Simulation summary

At the r2SCAN meta-GGA level, ErAgPb (F-43m, no. 216) shows an energy of formation of -0.47 eV per atom. At the r²SCAN+rVV10 level, Mg₃O₂(OH)₂ (P-3m1, no. 164) shows an energy of formation of -2.39 eV per atom. According to r2SCAN meta-GGA, Cr3Si-type Nb₃Os has a net moment of 0.00 μB per atom. At the r2SCAN meta-GGA level, Ru₃PdAl₄ (Pmmm, no. 47) shows a calculated band gap of 0.00 eV. According to HSE06 hybrid DFT, LiSbSe2 (C2/c) has a calculated least direct gap of 0.17 eV. At the r2SCAN meta-GGA level, Ce3Mn4Si4 (Immm) shows a volume of 19.0 Å³ per atom. At the HSE06 hybrid DFT level, CaSmAlO₄ (I4mm, no. 107) (remark: 4f levels left out) shows a calculated band gap of 4.82 eV. At the r²SCAN, from the Fermi surface level, GdMnAl4 (Cmcm) shows a mean plasma frequency of 3.05 eV. According to r2SCAN meta-GGA, Ni7Sn (P-6m2) has a calculated band gap of 0.00 eV. According to r²SCAN+rVV10, Cd₁₂Zn₃PdTe₁₆ (I-42m, no. 121) has a bulk modulus of 44 GPa. At the r²SCAN+rVV10 level, K₂SrSnTe₄ (P2₁2₁2, no. 18) shows a net moment of 0.00 μB per atom. According to an independent-particle absorption spectrum (r²SCAN, shifted to HSE06's gap), KLaS₂ (R-3m, no. 166) (gap: HSE06, wavelength: 589, thickness: 500) has a calculated height of the onset of absorption above the band gap of 0.30 eV, a refractive index at 589 nm of 2.21 and a birefringence at 589 nm of 0.142. At the HSE06+D3 level, CuMg₂GaSe₄ (I-42m, no. 121) shows an energy of formation of -0.98 eV per atom. According to PBEsol ΔSCF, scaled to measurement, Ca2ZrO4 (Pbca) has an estimated energy of Ce³⁺'s lowest 4f-5d absorption of 3.12 eV. At the r2SCAN meta-GGA level, the (010) face of Hg₂ZnS₃ (Cmc2₁, no. 36) shows a surface energy of 0.29 J/m². According to r2SCAN meta-GGA, CoPd₂ (Immm, no. 71) has a largest atomic moment of 2.28 μB, a magnetisation of 0.77 T, a size of the spin polarisation at Fermi level of 59 % and a lead of parallel spins over the best other order of 70 meV per magnetic atom. As measured, SiO2 (phase not stated) has a density of 2.65 g/cm³ (crystalline) and a cohesive energy of 1864.9 kJ/mol (standard enthalpy of atomization). According to r²SCAN+rVV10, moganite (SiO2) (C2/c) has a density of 2.74 g/cm³, an energy above competing phases of -377 meV/atom and a cohesive energy of 6.56 eV/atom. At the HSE06 hybrid DFT level, Hf₂TiO₆ (Pbcn, no. 60) shows a calculated band gap of 5.12 eV. At the HSEsol level, Mg₈Cd₁₅BeSe₁₆S₈ (P1, no. 1) shows a calculated band gap with spin-orbit coupling of 2.35 eV, a density of 4.64 g/cm³ and an energy above competing phases of 53 meV/atom. At the r2SCAN meta-GGA level, RuGe (Pm-3m, no. 221) shows an energy of formation of -0.22 eV per atom. At the r²SCAN+rVV10 level, the (101) face of γ-TiAl shows a surface energy of 1.98 J/m². At the r²SCAN+U level, Cu23NiO24 (P-1) shows an energy of formation of -0.81 eV per atom. According to HSE06 hybrid DFT, BeCdSi₂P₄ (I-4, no. 82) has a calculated least direct gap of 2.07 eV and a calculated band gap with spin-orbit coupling of 2.03 eV. At the r2SCAN meta-GGA level, Mg₃Ta₂O₈ (C2/c, no. 15) shows a bulk modulus of 110 GPa. According to r²SCAN+rVV10, the (110) face of Sr₈P₅F (I-4, no. 82) (remark: may be polar) has a surface energy of 0.70 J/m². At the r2SCAN meta-GGA level, the (110) face of ordered CaZr₀.₁₂₅Ti₀.₈₇₅O₃ (I4/m, no. 87) shows a surface energy of 1.14 J/m². At the r2SCAN meta-GGA level, LuPdAl (Imma, no. 74) shows an energy of the cheapest swap of two unlike atoms of 0.32 eV. According to r2SCAN meta-GGA, Cr₄₇FeC₄₈ (P-62m, no. 189) has an energy of formation of 0.09 eV per atom. According to r2SCAN meta-GGA, MnPt₂Al₄ (P4/mmm, no. 123) has a net moment of 0.55 μB per atom. According to r²SCAN+U, Li₃Ti₂V₃O₁₀ (P-1, no. 2) has a net moment of 0.00 μB per atom. According to HSE06 hybrid DFT, Ba₁₅MgHf₄Ti₁₂O₄₈ (Cm, no. 8) has a calculated band gap of 4.14 eV. According to r²SCAN+rVV10, the (100) face of YZr₂Ga (P4/mmm, no. 123) has a surface energy of 1.64 J/m².